compound & symmetry & theory & average volume per atom [Å3/atom] & experiment \\
\hline
NaAg3I4 & P-43m & DFT-PBEsol & 35.9 & - \\
MnP-type TeZr & Pnma & DFT (LDA) & 23.5 & volume = 24.20 Å³/atom (293 K, diffraction) \\
In5Al3As2Sb6 & Pm & PET-OMat-S (machine-learned potential) & 32.2 & - \\
AlGaIn2O6 & R3 & PBE+D3(BJ) & 10.8 & - \\
AlMnNi2 & Fm-3m & DFT-PBEsol & 11.7 & - \\
Ba2Nb2O15Sr3Ta2 & P3m1 & DFT-r2SCAN & 13.8 & - \\
Co3Fe & Pm-3m & DFT-PBE & 11.1 & - \\
HILi2O & Pnma & SevenNet-l3i5 (machine-learned potential) & 19.8 & volume = 19.12 Å³/atom (diffraction) \\
Ga2AlBP4 & Cm & GFN1-xTB (tight binding) & 19.5 & - \\
1T-Se2Ta & - & PBE+D3(BJ) & 20.9 & Se2Ta (P63/mmc): volume = 21.67 Å³/atom (diffraction) \\
perovskite CaH3Ni & - & MACE-MPA-0 (machine-learned potential) & 8.9 & volume = 8.96 Å³/atom (diffraction) \\
GeO3Zn ilmenite & - & rigid-ion Morse (force field) & 9.7 & - \\
MoSi6W2 & Immm & PET-OMAD-S (machine-learned potential) & 13.3 & - \\
ordered AlAs0.5P0.5 & P-4m2 & MACE-MPA-0+D3(BJ) (machine-learned potential) & 21.4 & - \\
Co2Cu & I4/mmm & DFT-PBE & 11.3 & - \\
orthorhombic InS & Pnnm & DFT-PBEsol & 22.9 & volume = 23.29 Å³/atom (diffraction) \\